First-principles data

DFT (PBEsol) gives magnesium zinc tin selenide (Mg₂ZnSnSe₄) [Pmm2] a DOS within ~0.2 eV of EF of 0.138 states/eV per atom. DFT (PBEsol) predicts that cobalt silver indium antimonide (CoAgInSb) [P2/m] has a volume per atom of 19.2 Å³ per atom. HSEsol predicts that intermetallic Ti₃Ga₃Al₂ [Pmmm] has a calculated electronic band gap of 0.00 eV. SevenNet-l3i5 (machine-learned potential) gives intermetallic NbCo₆Cu₅ [Cmmm] a bulk elastic modulus of 196 GPa. SG4 predicts that Hf₄AlC₂Se [P-6m2] has a heat of formation of -1.01 eV per atom. DFT-LDA predicts that Cd2HgSnTe4 [P1] has an effective mass of electrons of 0.15 m0. r2SCAN+rVV10 predicts that intermetallic WMoRu₅Ag [Amm2] (remark: doubtful: it includes the strain energy of another functional's geometry) has a heat of formation of 0.15 eV per atom. hybrid DFT (HSE06) gives InGaAl4Sb4As2 [Cm] a volume per atom of 28.0 Å³ per atom. DFT (r2SCAN) predicts that intermetallic AgAl₆Sn [P4/mmm] has a mass density of 4.615 g/cm3, an average nearest-neighbor distance of 2.853 angstrom, a length of lattice vector a of 4.168 angstrom, a lattice parameter c of 8.045 angstrom and a mean Al-site bond distance (CN = 12) of 2.914 angstrom. DFT-LDA predicts that intermetallic Pt₂Co₃Rh [Pmm2] has a DOS within ~0.2 eV of EF of 1.372 states/eV per atom, a spin polarization near the Fermi level of -28.67 % and a max. atomic spin moment ms of 1.798 Bohr magnetons. TM predicts that calcium nickel silicide (CaNiSi₂) [R-3m] has a calculated electronic band gap of 0.00 eV. HISS predicts that V2CO [P63/mmc] (+1.2% shear strain between [0001] and [1-100]) has a calculated electronic band gap of 0.00 eV. MS1 predicts that intermetallic AuAg₂Sn₃ [P6₃/mmc] (remark: doubtful: it includes the strain energy of another functional's geometry) has a heat of formation of -0.14 eV per atom. DFT (PBEsol) gives manganese boride (Mn₂B) [I4/mcm] (+1.5% uniaxial strain along [100]) a DOS within ~0.2 eV of EF of 0.786 states/eV per atom, an E_strain of 2.247 meV atom⁻¹ and a tension-positive uniaxial stress of 6.035 GPa. hybrid DFT (HSE06) predicts that hafnium zirconium platinum sulfide (HfZrPtS₆) [Cm] (on the lattice of HfZrPtSe6) has a calculated electronic band gap of 2.00 eV. Experimentally, MoS2 (2H, P63/mmc) has an exciton binding energy of 55 meV (single crystal, A exciton, approximate, optical absorption). HSE06+BSE predicts that MoS2 [P-6m2] has a ground-state direct-exciton binding energy of 0.172 eV, an optical gap (lowest bright exciton) of 2.076 eV and a threshold energy for strong absorption (10 per micrometer) of 1.985 eV. DFT (r2SCAN) predicts that niobium vanadium fluoride (NbVF₆) [I4/mmm] has a max. atomic spin moment ms of 2.475 Bohr magnetons. PBEsol+DMFT gives alpha-V2O5 [Pmmn] a largest local d moment surviving at long times in the paramagnet of 0.051 Bohr magnetons and an instantaneous d-shell moment (maximum over sites) of 1.463 Bohr magnetons. DFT (PBEsol) gives Sr₄TiGeO₈ [Cmmm] (on the lattice of Sr4SiGeO8) (remark: doubtful) a directional harmonic mean hole mass ⟨1/mh*⟩⁻¹ of 1.347 m0. In the lab, CaGe2O5 (P-1) shows a volume of 11.35 Å³/atom (diffraction). DFT (PBEsol) gives triclinic CaGe₂O₅ a volume per atom of 11.4 Å³ per atom. hybrid DFT (HSE06) gives La₂Rh₄Si₄ON [P4/mmm] a calculated electronic band gap of 0.00 eV. DFT (r2SCAN) predicts that intermetallic Sc₂CoAl [P4/mmm] has a VRH Poisson's ratio of 0.260, a polycrystalline longitudinal sound velocity of 6.036 km s⁻¹, an aggregate shear-wave velocity VS of 3.438 km s⁻¹ and a θD from the mean sound velocity of 436.9 K. BEEF-vdW predicts that tin copper oxide (SnCu₃O₄) [Pc] (remark: doubtful: it includes the strain energy of another functional's geometry) has a heat of formation of -0.70 eV per atom. hybrid DFT (HSE06) predicts that In₂Ga₃P₄As [Cm] (-1% uniaxial strain along [100]) has a calculated minimum vertical band gap of 1.753 eV, an E_strain of 1.062 meV atom⁻¹ and a tension-positive uniaxial stress of -1.347 GPa.